Simulation summary

We ran r²SCAN on La2Fe3Ge5 (space group C2/m) and found that its volume is 18.3 Å^3/atom.
We ran r²SCAN+rVV10 on Tl$_2$HgZrCl$_6$ (space group No. 146) and found that its volume is 33.1 Å^3/atom.
Experimentally, RbGe (P-43n) has a volume of 35.92 Å³/atom (296 K, diffraction). We ran r²SCAN on RbGe (space group No. 218) and found that its volume is 36.3 Å^3/atom.
We ran r²SCAN on SrCuIn (space group C2/m) and found that its volume is 25.5 Å^3/atom.
We ran r²SCAN on LaNiIr (space group No. 187) and found that its volume is 20.4 Å^3/atom.
We ran r²SCAN on Sr5Cr2N6 (space group C2/c) and found that its volume is 17.0 Å^3/atom.
We ran r²SCAN on La2ScZn3Ga4 (space group P-4m2) and found that its volume is 20.7 Å^3/atom.
As measured, Rb2LiNbS4 (P-1) has a volume of 27.91 Å³/atom (diffraction). We ran r²SCAN+rVV10 on Rb$_2$LiNbS$_4$ (space group No. 2) and found that its volume is 27.8 Å^3/atom.
When Rb$_2$Na$_2$IrO$_4$ (space group No. 14) is calculated with r²SCAN, the volume is 16.9 Å^3/atom.
We ran r²SCAN on Ca$_2$Ga$_2$Ge (space group No. 12) and found that its volume is 22.9 Å^3/atom.
When Tl3USb3S8 (space group R-3m) is calculated with r²SCAN+rVV10, the volume is 27.2 Å^3/atom.
In experiments on CaGa2Se4 (Fddd), the volume is 25.00 Å³/atom (diffraction). When CaGa2Se4 (space group Fddd) is calculated with r²SCAN, the volume is 25.5 Å^3/atom.